First-principles data

1. In3CrO6 (Ia-3, No. 206), temperature: 300: Boltzmann equation in PET-OMat, on a structure that the potential relaxed and DFT didn't (remark: without scattering by spins) κph,b (300 K, MLIP + BTE) 12.00 W/m·K, κph ∥ c (300 K, BTE, ML potential) 12.00 W/m·K
2. Ca2FeIrO6(11-1) (P2_1/c, No. 14): DFT-r2SCAN specific surface energy 1.4 J/m2
3. AgIn3Sb2Te2 (P-4m2, No. 115): HSEsol calculated direct band gap 0.45 eV, mass density 5.91 g/cm3, formation energy with respect to competing phases 7 meV atom⁻¹
4. Sc3AgS (Pnma): DFT-r2SCAN bulk elastic modulus 82 GPa
5. Sr4ZrN4 (P-1): Boltzmann equation in r2SCAN+rVV10 fractional contribution of intermode tunnelling to κph at T = 300 K from the phonon Boltzmann equation in r2SCAN 12.96 %, ratio of maximum to minimum directional lattice thermal conductivity at 300 K from the Boltzmann transport equation with the r2SCAN functional 1.25, lattice thermal conductivity along the least conductive direction at 300 K (BTE, r2SCAN) 2.65 W/m·K, r2SCAN BTE mode-averaged phonon linewidth normalized by frequency at 300 K 2.93 %, r2SCAN BTE lattice thermal conductivity at 300 K, averaged over x, y and z 2.92 W/m·K
6. CuAgSn (P6_3/mmc, No. 194): vdW-DF3-opt2 calculated Eg 0.0 eV
7. X2-Y2SiO5: DFT-HSE06 calculated direct band gap 6.59 eV; vs experimental value: optical gap 6.69 eV (8 K)
8. ZrMoGe (Pnma, No. 62): DFT-r2SCAN λep⟨(ħω)²⟩ in r²SCAN, including any correction for spin–orbit coupling 158 meV², r2SCAN logarithmically averaged phonon energy ħω_log, with the spin-orbit coupling correction if any 20.1 meV
9. SrV2O6 (Pnma): Boltzmann equation in r2SCAN+U proportion of κ_lat due to intermode phonon tunnelling at 300 K (Boltzmann transport, r²SCAN+U) 12.79 %, r2SCAN+U Boltzmann-transport phonon thermal conductivity anisotropy factor (highest/lowest direction) at T = 300 K 3.76, lowest directional κL at 300 K (r2SCAN+U, phonon BTE) 1.75 W/m·K, mean phonon Γ/ω at 300 K (r2SCAN+U BTE) 2.28 %, mean phonon thermal conductivity κph at 300 K calculated using r2SCAN with a Hubbard U correction 3.54 W/m·K
10. Y3AsSe2 (Immm, No. 71): DFT-r2SCAN mean atomic volume 24 Å^3/atom
11. Ag6Pb3ZnFe2S12 (I-4), (105) surface: DFT-r2SCAN specific surface energy 0.4 J/m2
12. Cd6MnO8 (Fm-3m, No. 225): DFT-r2SCAN mean atomic volume 13 Å^3/atom